- Zr3Ge3N8 (space group #146), +1% (0001) biaxial strain: PET-MAD-S 1.6 (machine-learned potential) volume 12.8 Å³ per atom
- La2O3 (lanthanum oxide) (space group #191), relaxed from P321: GGA-PBE energy relative to the P-3m1 structure 209.0 meV/atom
- CoZnO3 (space group #148), uniaxial strain ∥ [0001]: -1%: MACE-MPA-0 (machine-learned potential) volume 9.6 Å³ per atom
- Bi2Se2Te, ultrathin sheet, biaxially strained in plane by -1.5%: PBE+D3(BJ) ionization potential 5.81 eV
- In3Ga2AlSb6 (space group #156): PET-OMat-S+D3(BJ) (machine-learned potential) lowest optical phonon at the zone centre (negative if imaginary) 19.14 cm⁻¹
- Au2BiAsO8 (space group #5): PW91 hole mass (harmonic mean over directions) 4.540 m_e
- cubic perovskite calcium ruthenium trioxide: r²SCAN (remark: not the ground state) volume 11.9 Å³ per atom [observed: CaRuO3 (Pnma): volume 11.29 Å³/atom (diffraction)]
- Nb4VN5 (space group P-6m2), -1% biaxial strain in the (0001) plane: PET-OMat-S (machine-learned potential) energy relative to the unstrained cell 4.614 meV/atom, mean in-plane stress, positive in tension -7.056 GPa